Computed values

DFT-LDA predicts that PdNiCuIn (space group Pmmm) has a transverse speed of sound in a polycrystal of 2.570 km/s and an elastic Debye temperature of 360.9 K. DFT (PBEsol) gives AuAg2 (space group Immm) a transverse speed of sound in a polycrystal of 1.608 km/s and an elastic Debye temperature of 211.5 K. AM05 predicts that HgMg₂Te₃ (space group Imm2) has a transverse speed of sound in a polycrystal of 1.591 km/s and an elastic Debye temperature of 162.8 K. PET-OMAD-S (machine-learned potential) gives TaNbC2 (space group C2/m) (C2/m order) a transverse speed of sound in a polycrystal of 3.609 km/s and an elastic Debye temperature of 538.8 K. r2SCAN meta-GGA gives MgNi₅Sn (space group P4/mmm) (lattice parameters set to MgPd₅Sn values) a transverse speed of sound in a polycrystal of 1.860 km/s and an elastic Debye temperature of 239.3 K. Experiment gives SnSb (rhombohedral, incommensurately modulated superlattice, R-3m) a Debye temperature of 208 K (calorimetric, specific heat). r2SCAN meta-GGA predicts that rock-salt tin antimonide (space group Fm3̄m) has a transverse speed of sound in a polycrystal of 2.097 km/s and an elastic Debye temperature of 226.5 K. r2SCAN meta-GGA predicts that RuPt₆Ni (space group P4/mmm) has a transverse speed of sound in a polycrystal of 2.182 km/s and an elastic Debye temperature of 297.3 K. DFT (PBEsol) gives fergusonite LuNbO4 (space group C2/c) a transverse speed of sound in a polycrystal of 2.942 km/s and an elastic Debye temperature of 432.0 K. r2SCAN meta-GGA gives Mn₄FePtCo₄ (space group P4mm) a transverse speed of sound in a polycrystal of 3.147 km/s and an elastic Debye temperature of 454.0 K. DFT (PBEsol) predicts that FeIr₄In₃ (space group P4/mmm) (lattice parameters set to FeIr₄Al₃ values) has a transverse speed of sound in a polycrystal of 2.112 km/s and an elastic Debye temperature of 300.9 K. PET-OMAD-S (machine-learned potential) gives Pd₆AlSb (space group Cmmm) a transverse speed of sound in a polycrystal of 2.456 km/s and an elastic Debye temperature of 332.3 K. r2SCAN meta-GGA gives VCu₂ (space group Immm) a transverse speed of sound in a polycrystal of 2.500 km/s and an elastic Debye temperature of 367.0 K. MACE-MPA-0 (machine-learned potential) gives IrCoCu₂Al₆ (space group P3̄m1) (33% unlike-species pairs, P3̄m1 ordering) a transverse speed of sound in a polycrystal of 3.563 km/s and an elastic Debye temperature of 480.3 K. r2SCAN meta-GGA gives CrRh₆Pt (space group P4/mmm) a transverse speed of sound in a polycrystal of 3.354 km/s and an elastic Debye temperature of 462.1 K. DFT (PBEsol) gives ordered Mg₀.₆Hg₀.₄Se₀.₄Te₀.₆ (space group Imm2) a transverse speed of sound in a polycrystal of 1.529 km/s and an elastic Debye temperature of 162.6 K. SevenNet-0 (machine-learned potential) predicts that Mn₂IrCo₂CuAl₂ (space group Fmm2) has a transverse speed of sound in a polycrystal of 1.782 km/s and an elastic Debye temperature of 257.6 K.